{"formula": "SrV2O6", "sg": "C2/c", "xc": "r2SCAN meta-GGA", "compression modulus [GPa]": 29}
{"formula": "VRe3", "sg": "Fm-3m", "case": "no spin", "xc": "r2SCAN meta-GGA", "ΔEf [eV per atom]": -0.12}
{"formula": "ilmenite-type NaNbO3", "sg": "R-3", "xc": "HSE06 hybrid DFT", "volume [Å3/atom]": 12.9, "experiment": "volume 12.83 Å³/atom (diffraction)"}
{"formula": "CaLu₃HfN₅", "sg": "Cm", "xc": "r2SCAN meta-GGA", "ΔEf [eV per atom]": -1.94}